Computed values

Compound; Space group; System; observed; Functional; Result
Rh2VSn; No. 139; -; -; DFT-HSE06; spin moment of V 2.03 μB
γ-silver iodide; -; -; a = 6.47 Å (cF8); r²SCAN+rVV10; lattice constant a 6.518 Å
BaSnS2; No. 14; -; volume 28.57 Å³/atom (diffraction); DFT-HSE06; volume 29.6 Å³ per atom
zinc-blende aluminum phosphide; -; structure relaxed at the r²SCAN level; smallest direct gap 3.6 eV (cubic, 4.2 K, at Γ point); PBE0; theoretical least direct gap 4.83 eV
fluorite-type lutetium dihydride; No. 225; -; Debye temperature 361 K; DFT-PBE; "longitudinal speed of sound 4.28 km/s; transverse speed of sound 2.53 km/s; Debye temperature 377 K"
rock-salt ytterbium telluride; -; -; zone-centre TO phonon 98 cm⁻¹ (IR); DFT-PBEsol; TO phonon at Γ 125 cm⁻¹
Li2PbGeS4; No. 121; -; a = 6.522, c = 7.76 Å; DFT-r2SCAN; lattice constant a 6.529 Å
K2NiF4-type Ba2ZrS4; -; -; a = 4.854, c = 15.911 Å (single crystal, 100 K, single-crystal X-ray diffraction); vdW-DF2; "lattice constant a 5.075 Å; lattice constant c 16.171 Å"